Computed values

Formula; Space group; Theory; Remark; Result; experiment
ZrTa₃C₄; Pm3̄m; PET-OMAD-S (machine-learned potential); -; mean atomic volume 11.3 Å³ per atom; -
AgRh; P4/mmm; DFT (PBEsol); -; mean atomic volume 15.1 Å³ per atom; -
Ruddlesden-Popper Sr₂TiO₄; -; DFT (PBEsol); without LO-TO splitting; maximum zone-center phonon frequency (no LO-TO splitting) 557 cm^-1; highest zone-centre phonon 578 cm⁻¹ (powder, Raman)
SrGaSiH; P3m1; PET-MAD-S 1.6 (machine-learned potential); -; mean atomic volume 18.7 Å³ per atom; volume 19.00 Å³/atom (diffraction)